## monoclinic Mg₂NbPb (#12)
HISS results
average volume per atom: 20.1 Å3/atom

## monoclinic RuCu₂Al₂ (#8)
DFT (PBEsol) results
average volume per atom: 12.9 Å3/atom

## orthorhombic ordered AlAs₀.₂Sb₀.₈ (#44)
DFT (r2SCAN) results
average volume per atom: 28.0 Å3/atom

## orthorhombic ordered Cd₀.₂₅Mg₀.₇₅S (#25)
hybrid DFT (HSE06) results
average volume per atom: 23.3 Å3/atom

## BeZn2SeTe2 (P63mc)
r2SCAN+D3(BJ)-ATM results
average volume per atom: 24.3 Å3/atom

## trigonal TaRe₃S₄Se₄ (#156)
HSE06+D3(BJ) results
remark: doubtful
average volume per atom: 18.3 Å3/atom

## rhombohedral SnGeSe₃ (#148)
MACE-MPA-0 (machine-learned potential) results
average volume per atom: 26.3 Å3/atom

## rhombohedral Ge₃N₂ (#166)
HISS results
average volume per atom: 12.6 Å3/atom

## orthorhombic Hf₂ZrPd₃Zn₆ (#44)
r2SCAN+rVV10 results
average volume per atom: 15.7 Å3/atom

## hexagonal YRu₂Ga₃ (#191)
DFT (LDA) results
average volume per atom: 16.3 Å3/atom

## cubic Mn₃Si (#223)
DFT (PBEsol) results
average volume per atom: 10.6 Å3/atom
lab value: Mn3Si (Fm-3m): volume 11.67 Å³/atom (diffraction)

## monoclinic La₄S₂TeSeH₄ (#12), biaxially strained by -0.75% in the (010) plane
DFT (PBEsol) results
average volume per atom: 18.6 Å3/atom